{"compound": "rhombohedral tricalcium silicate", "space_group": "R3m", "system": "+0.5% uniaxial strain along [0001]", "method": "HSE06", "theoretical band-gap energy [eV]": 4.84}
{"compound": "Y6P3TeS2", "space_group": "C2/m", "system": "+1.12% shear strain between [100] and [010]", "method": "HSE06", "theoretical band-gap energy [eV]": 0.00}
{"compound": "MgCd2WN4", "space_group": "I-42m", "method": "evGW@r²SCAN", "theoretical band-gap energy [eV]": 2.39}
{"compound": "AgScO2", "space_group": "P63/mmc", "measured": "AgScO2 (R-3m): optical gap = 3.8 eV (powder, diffuse reflectance)", "method": "BEEF-vdW", "theoretical band-gap energy [eV]": 2.21}